DFT results

When GeBr2 (P21/c) is measured, the volume is 30.49 Å³/atom (diffraction). GeBr2 [Pmn21] was studied in r2SCAN+rVV10, where its average volume per atom equals 30.3 Å^3/atom.
Experimentally, ErRhSn (P-62m) has a volume of 20.32 Å³/atom (diffraction). ErRhSn [P-62m] was studied in GGA-PBE, where its average volume per atom equals 20.9 Å^3/atom.
Within r²SCAN, cubic ordered Rb0.5Li0.5Si [Fd-3m, no. 227] is found to have an average volume per atom of 28.7 Å^3/atom.
Within GGA-PBE, Nb9C8S2 [P-3m1] is found to have an average volume per atom of 12.9 Å^3/atom.
When As2Te3 (C2/m) is measured, the volume is 28.35 Å³/atom (300 K, diffraction). Within r2SCAN+rVV10, As2Te3 [P21/c] is found to have an average volume per atom of 30.9 Å^3/atom.
Within r2SCAN+rVV10, monoclinic AgTeO3 [P2_1/m, no. 11] is found to have an average volume per atom of 13.6 Å^3/atom.
Within r²SCAN, orthorhombic GdScTa2B6 [Pmc2_1, no. 26] is found to have an average volume per atom of 11.4 Å^3/atom.
In experiments on HBO2 (P21/c), the volume is 8.87 Å³/atom (diffraction). Within r²SCAN, HBO2 [R3] is found to have an average volume per atom of 7.4 Å^3/atom.